Relaxed structures from a DFT study of Sn on S's site in ZnS (F-43m)

They can include metastable forms and reference structures, such as a clean host or a free molecule. Learned potentials proposed many of the starting structures, and made any amorphous part.

A periodic cell (S26SnZn27, charge +1, net moment 3 μB), relaxed in DD-RSH-CAM:
54
Lattice="-8.0852 0 8.0852 0 8.0852 8.0852 -8.0852 8.0852 0" pbc="T T T"
Zn -5.388 2.698 2.694
Zn -0.213 2.912 2.909
Zn -5.173 7.872 2.908
S -4.04 4.046 4.04
S -6.766 6.71 4.067
S -9.46 9.401 4.074
Zn -2.693 2.717 5.389
Zn -10.778 5.392 5.389
Zn -5.379 5.398 5.388
Zn -0.008 5.398 5.389
Zn -8.078 8.091 5.423
Zn -5.392 10.777 5.42
S -6.765 4.071 6.706
S -9.431 6.73 6.734
S -4.037 6.74 6.734
S -12.093 9.4 6.707
S -6.736 9.43 6.747
S -9.428 12.13 6.738
Zn -5.171 2.912 7.869
Zn -0.211 7.873 7.871
Zn -8.077 5.423 8.089
Zn -2.692 5.398 8.074
Zn -10.743 8.091 8.087
Zn -5.388 8.088 8.085
Zn -8.083 10.783 8.085
Zn -2.723 10.777 8.088
Zn -5.392 13.444 8.087
S -9.461 4.071 9.401
S -12.1 6.71 9.399
S -6.734 6.746 9.433
Sn -14.82 9.444 9.43
S -9.421 9.431 9.431
S -4.049 9.429 9.434
S -6.735 12.117 9.433
S -12.093 12.155 9.463
S -9.455 14.795 9.464
Zn -10.779 5.398 10.787
Zn -5.393 5.423 10.775
Zn -8.084 8.088 10.779
Zn -2.727 8.091 10.777
Zn -10.746 10.778 10.777
Zn -8.078 13.445 10.776
S -9.433 6.739 12.13
S -6.734 9.43 12.116
S -9.431 12.128 12.132
S -12.123 14.816 12.131
S -12.1 9.462 12.152
S -14.79 12.156 12.159
Zn -5.392 8.092 13.441
Zn -8.077 10.776 13.445
Zn -10.778 8.089 13.474
S -9.455 9.462 14.797
S -12.121 12.128 14.818
S -14.788 14.794 14.796

A periodic cell (S26SnZn27, net moment 2 μB), relaxed in DD-RSH-CAM:
54
Lattice="-8.0852 0 8.0852 0 8.0852 8.0852 -8.0852 8.0852 0" pbc="T T T"
Zn -5.401 5.42 0.021
Zn -8.063 5.42 2.679
Zn -2.699 5.381 2.695
Zn -0.167 2.853 2.851
Zn -5.226 8.064 2.872
S -4.032 4.022 4.048
S -6.716 6.71 4.072
S -9.452 9.391 4.067
Zn -10.779 5.393 5.388
Zn -5.383 5.381 5.383
Zn -2.689 8.028 5.392
Zn -8.058 8.067 5.399
Zn -10.775 10.769 5.392
Zn -5.375 10.779 5.412
Zn -8.077 13.466 5.4
S -6.766 4.067 6.698
S -9.432 6.737 6.74
S -4.042 6.707 6.747
S -12.101 9.391 6.713
S -6.732 9.427 6.741
S -9.43 12.11 6.737
Zn -5.243 2.853 7.905
Zn -8.081 5.404 8.086
Zn -10.773 8.069 8.112
Zn -5.382 8.083 8.079
Zn -8.078 10.778 8.09
Zn -2.72 10.786 8.072
Zn -10.766 13.466 8.09
S -9.462 4.062 9.406
S -6.735 6.738 9.432
Sn -14.807 9.383 9.444
S -9.427 9.427 9.435
S -4.043 9.428 9.431
S -12.104 12.137 9.448
S -6.734 12.125 9.433
S -9.439 14.811 9.411
S -12.103 6.716 9.457
Zn -5.393 5.398 10.773
Zn -8.088 8.083 10.784
Zn -2.699 8.07 10.755
Zn -10.76 10.779 10.789
Zn -5.39 10.781 10.777
S -9.42 6.706 12.124
S -6.736 9.428 12.123
S -9.421 12.16 12.106
S -12.127 14.817 12.121
S -12.029 9.467 12.225
S -14.798 12.14 12.154
Zn -8.097 10.787 13.443
Zn -5.409 8.07 13.463
S -9.523 9.48 14.726
S -12.143 12.16 14.835
S -14.834 14.807 14.806
Zn -8.248 8.082 15.989

A periodic cell (S26SnZn27, charge -2), relaxed in DD-RSH-CAM:
54
Lattice="-8.0852 0 8.0852 0 8.0852 8.0852 -8.0852 8.0852 0" pbc="T T T"
Zn -5.384 2.703 2.698
Zn -8.089 5.41 2.703
Zn -5.362 8.047 2.715
Zn -10.758 8.081 2.699
Zn -0.069 2.754 2.767
S -4.039 4.054 4.043
S -6.744 6.697 4.079
S -9.49 9.418 4.104
Zn -8.077 2.691 5.431
Zn -2.693 2.712 5.387
Zn -5.395 5.41 5.38
Zn -13.469 8.081 5.412
Zn -8.085 8.08 5.368
S -6.723 4.095 6.683
S -9.42 6.722 6.744
S -4.034 6.741 6.727
S -12.061 9.418 6.676
S -6.737 9.43 6.736
S -9.432 12.137 6.735
Zn -5.309 2.755 8.015
Zn -10.739 2.692 8.088
Zn -13.465 5.411 8.076
Zn -8.075 5.351 8.091
Zn -2.688 5.41 8.083
Zn -0.031 8.036 8.054
Zn -10.797 8.079 8.079
Zn -5.384 8.084 8.079
Zn -8.087 10.788 8.08
S -9.487 4.096 9.441
S -12.085 6.695 9.421
S -6.734 6.733 9.434
S -9.431 9.43 9.429
S -4.039 9.429 9.436
Sn -14.826 9.491 9.424
S -6.734 12.127 9.432
S -12.064 12.184 9.428
S -9.474 14.775 9.444
Zn -10.786 5.41 10.775
Zn -8.088 8.084 10.784
Zn -10.812 10.78 10.779
Zn -13.477 13.44 10.776
S -9.439 6.741 12.135
S -6.731 9.428 12.13
S -9.424 12.105 12.13
S -12.13 14.809 12.124
S -12.094 9.426 12.157
S -14.826 12.182 12.185
Zn -13.475 10.779 13.437
Zn -8.082 5.409 13.479
Zn -10.781 8.117 13.471
Zn -10.777 13.465 13.476
S -9.465 9.422 14.788
S -12.125 12.105 14.826
S -14.81 14.777 14.78

A periodic cell (S26SnZn27, charge -1, net moment 1 μB), relaxed in DD-RSH-CAM:
54
Lattice="-8.0852 0 8.0852 0 8.0852 8.0852 -8.0852 8.0852 0" pbc="T T T"
Zn -5.388 2.693 2.694
Zn -8.085 5.395 2.695
Zn -2.694 5.376 2.7
Zn -10.74 8.102 2.681
Zn -5.307 7.98 2.787
S -4.031 4.019 4.049
S -9.402 9.472 4.016
S -6.743 6.669 4.095
Zn -10.777 5.393 5.39
Zn -5.379 5.376 5.387
Zn -13.483 8.101 5.425
Zn -8.071 8.1 5.355
Zn -2.694 8.067 5.388
Zn -10.778 10.741 5.388
Zn -8.094 13.46 5.389
S -6.783 4.104 6.686
S -4.039 6.714 6.736
S -9.45 6.784 6.72
S -6.731 9.429 6.735
S -9.438 12.102 6.73
S -12.151 9.473 6.765
Zn -0.08 7.978 7.989
Zn -5.382 2.911 8.071
Zn -13.469 5.396 8.083
Zn -8.104 5.43 8.065
Zn -10.814 8.101 8.097
Zn -5.38 8.082 8.077
Zn -8.082 10.778 8.085
Zn -10.777 13.46 8.076
S -9.475 4.099 9.388
S -12.076 6.675 9.429
S -6.734 6.741 9.434
Sn -14.823 9.349 9.43
S -9.432 9.429 9.436
S -4.038 9.428 9.429
S -6.734 12.119 9.432
S -9.48 14.758 9.436
S -12.076 12.185 9.48
Zn -8.086 2.911 10.796
Zn -8.09 8.082 10.787
Zn -10.793 10.762 10.799
Zn -13.449 13.517 10.802
S -9.431 6.715 12.127
S -6.737 9.428 12.13
S -9.432 12.117 12.131
S -12.102 14.871 12.147
S -12.08 9.409 12.173
S -14.768 12.189 12.18
Zn -13.452 10.762 13.461
Zn -8.101 10.761 13.49
S -9.476 9.408 14.775
S -12.119 12.116 14.822
S -14.811 14.752 14.767
Zn -10.759 10.76 16.153

A periodic cell (S26SnZn27, charge +2), relaxed in DD-RSH-CAM:
54
Lattice="-8.0852 0 8.0852 0 8.0852 8.0852 -8.0852 8.0852 0" pbc="T T T"
Zn -5.417 5.395 0.042
Zn -8.047 5.387 2.678
Zn -2.726 5.376 2.699
Zn -5.119 8.029 3.004
Zn -0.363 3.111 3.056
S -9.381 9.364 4.008
S -4.029 3.986 4.056
S -6.713 6.715 4.066
Zn -10.781 5.401 5.394
Zn -5.383 5.356 5.383
Zn -2.706 7.974 5.385
Zn -8.033 8.058 5.443
Zn -10.768 10.723 5.394
Zn -8.077 13.462 5.429
Zn -5.365 10.771 5.469
S -6.802 4.031 6.725
S -9.439 6.744 6.741
S -9.429 12.078 6.741
S -4.048 6.677 6.764
S -12.146 9.364 6.768
S -6.724 9.421 6.755
Zn -5.049 3.069 7.736
Zn -0.319 8.054 7.75
Zn -8.079 5.443 8.092
Zn -10.739 8.063 8.141
Zn -5.383 8.073 8.087
Zn -8.07 10.759 8.105
Zn -2.773 10.781 8.066
Zn -10.744 13.455 8.099
S -9.459 4.046 9.373
S -6.737 6.741 9.438
S -4.05 9.423 9.427
S -6.734 12.111 9.439
S -9.398 14.839 9.416
S -12.138 6.744 9.466
Sn -14.88 9.135 9.472
S -9.421 9.421 9.45
S -12.112 12.114 9.495
Zn -2.731 8.069 10.737
Zn -5.393 5.443 10.777
Zn -8.088 8.074 10.79
Zn -10.712 10.767 10.81
Zn -5.398 10.762 10.775
S -9.415 6.679 12.122
S -6.746 9.423 12.123
S -9.42 12.19 12.106
S -12.119 14.83 12.13
S -14.759 12.124 12.154
S -12.008 9.499 12.258
Zn -5.429 8.068 13.435
Zn -8.109 10.781 13.399
S -9.586 9.523 14.672
S -12.153 12.194 14.846
S -14.839 14.839 14.846

A periodic cell (S26SnZn27, charge +1, net moment 1 μB), relaxed in DD-RSH-CAM:
54
Lattice="-8.0852 0 8.0852 0 8.0852 8.0852 -8.0852 8.0852 0" pbc="T T T"
Zn -5.406 5.394 0.021
Zn -8.065 5.399 2.674
Zn -2.7 5.362 2.677
Zn -5.21 8.025 2.928
Zn -0.296 3.036 2.98
S -4.017 3.991 4.037
S -9.406 9.378 4.016
S -6.725 6.698 4.067
Zn -10.78 5.398 5.381
Zn -5.364 5.372 5.355
Zn -2.683 7.997 5.374
Zn -8.04 8.058 5.413
Zn -10.791 10.724 5.403
Zn -5.352 10.752 5.434
Zn -8.066 13.448 5.396
S -6.805 4.101 6.662
S -4.036 6.689 6.735
S -9.463 6.769 6.731
S -6.727 9.421 6.741
S -9.424 12.078 6.715
S -12.186 9.418 6.793
Zn -5.239 3.042 7.891
Zn -0.236 8.037 7.873
Zn -2.745 10.758 8.044
Zn -8.085 5.454 8.059
Zn -10.781 8.083 8.128
Zn -5.376 8.069 8.067
Zn -8.074 10.766 8.092
Zn -10.747 13.455 8.065
Sn -14.695 9.278 9.316
S -9.438 4.037 9.352
S -6.735 6.743 9.425
S -9.427 9.425 9.437
S -4.049 9.422 9.418
S -6.737 12.116 9.43
S -9.444 14.799 9.413
S -12.118 6.712 9.456
S -12.079 12.167 9.478
Zn -2.718 8.063 10.731
Zn -5.372 5.448 10.771
Zn -8.088 8.079 10.779
Zn -10.748 10.768 10.793
Zn -5.398 10.769 10.766
S -9.41 6.676 12.107
S -6.745 9.427 12.117
S -14.749 12.114 12.129
S -9.43 12.163 12.104
S -12.126 14.852 12.143
S -12.022 9.457 12.223
Zn -8.109 10.777 13.422
Zn -5.431 8.085 13.465
S -9.532 9.47 14.706
S -12.141 12.167 14.829
S -14.84 14.803 14.817

A periodic cell (S26SnZn27, charge +2, net moment 2 μB), relaxed in HSE06:
54
Lattice="-8.0852 0 8.0852 0 8.0852 8.0852 -8.0852 8.0852 0" pbc="T T T"
Zn -2.725 5.401 2.725
Zn -0.223 3.119 2.925
Zn -5.111 7.839 2.946
S -4.051 4.01 4.049
S -9.369 9.426 3.987
S -6.755 6.7 4.065
Zn -10.777 5.4 5.392
Zn -5.384 5.371 5.399
Zn -0.027 5.399 5.423
Zn -8.054 8.101 5.427
Zn -2.706 8.053 5.403
Zn -10.759 10.772 5.374
Zn -5.382 10.774 5.436
S -6.792 4.04 6.735
S -9.431 6.758 6.717
S -12.119 9.396 6.736
S -6.724 9.432 6.748
S -4.055 6.712 6.757
S -9.432 12.095 6.753
Zn -5.066 3.041 7.764
Zn -0.239 7.844 7.8
Zn -8.09 5.463 8.088
Zn -10.732 8.087 8.11
Zn -5.391 8.085 8.092
Zn -8.076 10.764 8.099
Zn -2.734 10.775 8.081
Zn -5.395 13.431 8.094
Zn -10.782 13.458 8.085
S -9.496 4.114 9.383
S -12.108 6.709 9.402
S -6.738 6.746 9.439
S -9.424 9.423 9.447
S -4.045 9.433 9.425
S -6.733 12.109 9.434
S -12.12 12.123 9.492
S -9.44 14.792 9.454
Sn -15.049 9.267 9.66
Zn -5.389 5.464 10.791
Zn -8.092 8.076 10.792
Zn -2.726 8.103 10.753
Zn -10.734 10.755 10.801
Zn -5.398 10.765 10.776
Zn -8.072 13.423 10.774
S -9.437 6.724 12.138
S -6.745 9.424 12.124
S -9.436 12.134 12.135
S -12.098 14.843 12.131
S -12.095 9.448 12.174
S -14.766 12.199 12.198
Zn -5.408 8.087 13.429
Zn -8.099 10.758 13.432
S -9.475 9.45 14.79
S -12.116 12.137 14.817
S -14.784 14.791 14.804

A periodic cell (S26SnZn27, net moment 2 μB), relaxed in HSE06 with forces of up to 0.11 eV/Å left:
54
Lattice="-8.0852 0 8.0852 0 8.0852 8.0852 -8.0852 8.0852 0" pbc="T T T"
Zn -8.072 5.417 2.675
Zn -2.698 5.382 2.702
Zn -0.165 2.859 2.85
Zn -5.253 8.063 2.894
S -4.03 4.017 4.048
S -6.73 6.698 4.085
S -9.449 9.396 4.066
Zn -5.383 5.369 5.386
Zn -2.684 8.021 5.396
Zn -8.065 8.064 5.41
Zn -10.777 10.762 5.395
Zn -5.37 10.774 5.425
Zn -8.078 13.459 5.402
S -6.791 4.066 6.689
S -9.444 6.737 6.739
S -4.044 6.704 6.745
S -12.113 9.392 6.71
S -6.734 9.426 6.748
S -9.429 12.1 6.736
Zn -5.279 2.841 7.892
Zn -13.477 5.418 8.109
Zn -8.093 5.408 8.087
Zn -10.794 8.062 8.117
Zn -5.378 8.079 8.081
Zn -8.081 10.774 8.096
Zn -2.712 10.779 8.075
Zn -10.767 13.459 8.084
S -9.464 4.064 9.414
S -6.737 6.739 9.428
Sn -14.814 9.373 9.45
S -9.441 9.425 9.43
S -4.038 9.427 9.431
S -12.117 12.13 9.427
S -6.732 12.127 9.431
S -9.439 14.811 9.397
S -12.106 6.714 9.472
Zn -2.686 8.068 10.746
Zn -5.396 5.389 10.762
Zn -8.097 8.08 10.774
Zn -10.784 10.772 10.779
Zn -5.386 10.781 10.772
S -9.416 6.705 12.126
S -6.738 9.425 12.108
S -9.444 12.161 12.093
S -12.13 14.818 12.1
S -12.029 9.458 12.231
S -14.795 12.136 12.159
Zn -5.407 8.063 13.444
Zn -8.112 10.786 13.414
Zn -10.789 13.48 13.467
S -9.518 9.479 14.724
S -12.132 12.157 14.837
S -14.825 14.8 14.796
Zn -8.221 8.091 15.978

A periodic cell (S26SnZn27, charge +2, net moment 2 μB), relaxed in DD-RSH-CAM:
54
Lattice="-8.0852 0 8.0852 0 8.0852 8.0852 -8.0852 8.0852 0" pbc="T T T"
Zn -2.725 5.39 2.714
Zn -0.232 3.145 2.934
Zn -5.078 7.823 2.96
S -9.355 9.431 3.973
S -4.046 4.012 4.062
S -6.758 6.712 4.051
Zn -10.778 5.403 5.393
Zn -5.404 5.369 5.397
Zn -8.055 8.105 5.42
Zn -2.708 8.061 5.404
Zn -10.757 10.74 5.372
Zn -5.386 10.766 5.442
Zn -8.102 13.473 5.423
S -6.807 4.039 6.741
S -9.432 6.769 6.714
S -12.129 9.392 6.746
S -9.447 12.095 6.748
S -4.05 6.7 6.753
S -6.731 9.43 6.755
Zn -5.054 3.062 7.75
Zn -0.253 7.827 7.765
Zn -8.093 5.469 8.089
Zn -10.735 8.088 8.112
Zn -5.387 8.079 8.088
Zn -8.082 10.77 8.097
Zn -2.739 10.767 8.086
Zn -5.395 13.423 8.095
Zn -10.778 13.457 8.106
S -9.499 4.115 9.367
S -12.105 6.702 9.393
S -6.737 6.753 9.44
S -9.418 9.423 9.445
S -4.053 9.43 9.431
S -6.734 12.108 9.436
S -12.126 12.121 9.506
S -9.427 14.806 9.457
Sn -15.065 9.268 9.677
Zn -5.388 5.469 10.794
Zn -8.096 8.07 10.796
Zn -2.719 8.108 10.755
Zn -10.729 10.753 10.797
Zn -5.395 10.77 10.782
Zn -8.072 13.422 10.774
S -9.444 6.715 12.144
S -6.744 9.423 12.118
S -9.437 12.138 12.136
S -12.096 14.855 12.131
S -12.092 9.46 12.174
S -14.75 12.2 12.202
Zn -5.408 8.09 13.432
Zn -8.095 10.756 13.428
S -9.476 9.462 14.786
S -12.113 12.135 14.816
S -14.774 14.783 14.798

A periodic cell (S26SnZn27, charge -1, atomic moments summing to 0.7 μB), relaxed in r2SCAN with forces of up to 0.10 eV/Å left:
54
Lattice="-8.0852 0 8.0852 0 8.0852 8.0852 -8.0852 8.0852 0" pbc="T T T"
Zn -8.082 5.396 2.697
Zn -2.7 5.389 2.692
Zn -5.305 8 2.722
Zn -10.763 8.09 2.684
S -4.036 4.021 4.036
S -9.421 9.457 4.018
S -6.727 6.68 4.066
Zn -8.065 8.088 5.335
Zn -10.778 5.395 5.383
Zn -5.387 5.39 5.372
Zn -0.002 5.389 5.389
Zn -13.485 8.088 5.423
Zn -10.777 10.758 5.38
S -6.759 4.096 6.682
S -4.039 6.72 6.728
S -9.437 6.769 6.708
S -6.734 9.423 6.715
S -12.133 9.463 6.745
S -9.432 12.105 6.728
Zn -0.086 7.996 8.032
Zn -5.351 2.895 8.066
Zn -8.096 5.417 8.053
Zn -2.688 5.389 8.066
Zn -10.797 8.095 8.078
Zn -5.388 8.085 8.068
Zn -8.077 10.778 8.076
S -9.488 4.097 9.379
S -12.073 6.67 9.403
S -6.736 6.736 9.426
Sn -14.826 9.384 9.416
S -9.429 9.426 9.427
S -4.042 9.423 9.423
S -6.735 12.122 9.425
S -9.482 14.755 9.443
S -12.063 12.187 9.47
Zn -8.124 2.889 10.788
Zn -5.377 5.415 10.793
Zn -8.087 8.087 10.781
Zn -10.784 10.768 10.796
Zn -5.394 10.778 10.773
S -9.433 6.719 12.119
S -6.735 9.422 12.134
S -9.427 12.115 12.134
S -12.117 14.851 12.14
S -12.083 9.405 12.153
S -14.796 12.18 12.166
Zn -13.462 10.764 13.437
Zn -10.78 8.082 13.466
Zn -8.095 10.764 13.496
S -9.473 9.403 14.777
S -12.126 12.113 14.802
S -14.824 14.763 14.776
Zn -10.774 10.763 16.137
Zn -13.475 13.48 16.148
